| crystal | symmetry | case | theory | remark | result | experimental value |
|---|---|---|---|---|---|---|
| AgCl<sub>6</sub>Li<sub>2</sub>Tl | R3 | indium substituting for thallium (InTl), site fraction 1/4 | HISS+SOC | doubtful | computed maximum gap around the Fermi energy 3.383 eV | - |
| GaIn<sub>6</sub>N<sub>8</sub>Sc | C2/m | neutral vacancy on the indium sublattice (VIn) (site 2 of 3), cell size N<sub>atoms</sub> = 32 | hybrid DFT (HSE06) | - | computed maximum gap around the Fermi energy 0.291 eV; computed HOMO-LUMO gap 0.000 eV; net spin magnetisation per cell 3 μB; maximum local spin moment 0.397 μB | - |
| Ti2PtNiGe2 | P-4m2 | - | hybrid DFT (HSE06) | - | computed maximum gap around the Fermi energy 0.609 eV; computed HOMO-LUMO gap 0.609 eV | - |
| ε-InSe | - | yttrium substituting for indium (YIn) (site 1 of 2), 6.25% Y substitution | r2SCAN+D3(BJ)-ATM+SOC | - | computed maximum gap around the Fermi energy 0.544 eV; computed HOMO-LUMO gap 0.544 eV | undoped InSe (P-6m2): band gap = 1.31 eV (4 K, near-band-edge photoluminescence peak) |
| MgS<sub>3</sub>Se<sub>3</sub>Zn<sub>5</sub> | Cm | phosphorus substituting for sulfur (PS) (next to 2 Mg and 2 Zn), 16.7% P substitution | TASK | - | computed maximum gap around the Fermi energy 3.257 eV; computed HOMO-LUMO gap 0.000 eV | - |
| S<sub>3</sub>Sc<sub>2</sub> | Fddd | bromine substituting for sulfur (BrS) (site 2 of 2), site fraction 1/24 | TM | - | computed maximum gap around the Fermi energy 1.218 eV; computed HOMO-LUMO gap 0.000 eV | undoped S3Sc2 (Fddd): band gap = 2.53 eV (powder, diffuse reflection spectroscopy) |
| Ga<sub>2</sub>InN<sub>5</sub>Sc<sub>2</sub> | R-3m | neutral vacancy on the scandium sublattice (VSc), cell size N<sub>atoms</sub> = 40 | hybrid DFT (HSE06) | doubtful: the moment doesn't fit the electron count, so bands are partly filled on this k-mesh | computed maximum gap around the Fermi energy 1.655 eV; computed HOMO-LUMO gap 0.000 eV; net spin magnetisation per cell 1.998 μB; maximum local spin moment 0.238 μB | - |
| F<sub>5</sub>Fr<sub>4</sub>Tl | I4 | - | HISS | - | computed maximum gap around the Fermi energy 6.129 eV; computed HOMO-LUMO gap 6.129 eV | - |
| AuLaOS | P2<sub>1</sub> | - | DFT-PBEsol | doubtful: the cell may not be fully relaxed | computed maximum gap around the Fermi energy 1.939 eV; computed HOMO-LUMO gap 1.939 eV | - |
| Mg<sub>2</sub>Se<sub>3</sub>Te<sub>2</sub>Zn<sub>3</sub> | Cm | neutral tellurium antisite on the selenium site (TeSe) (site 3 of 3), cell size N<sub>atoms</sub> = 30 | DFT (LDA) | - | computed maximum gap around the Fermi energy 1.256 eV; computed HOMO-LUMO gap 1.256 eV | - |
| Mo<sub>3</sub>S<sub>3</sub>Se<sub>5</sub>W | Cm | neutral sulfur antisite on the molybdenum site (SMo) (next to 2 S and 4 Se), cell size N<sub>atoms</sub> = 24 | HSE06+D3(BJ) | - | computed maximum gap around the Fermi energy 0.521 eV; computed HOMO-LUMO gap 0.284 eV | - |
| rhombohedral As<sub>2</sub>Te<sub>3</sub> | - | tantalum substituting for arsenic (TaAs), site fraction 1/14 | HISS | - | computed maximum gap around the Fermi energy 0.340 eV; computed HOMO-LUMO gap 0.000 eV; net spin magnetisation per cell 2 μB; maximum local spin moment 1.050 μB | undoped As2Te3 (amorphous): optical gap = 0.83 eV (300 K, liquid quenched) |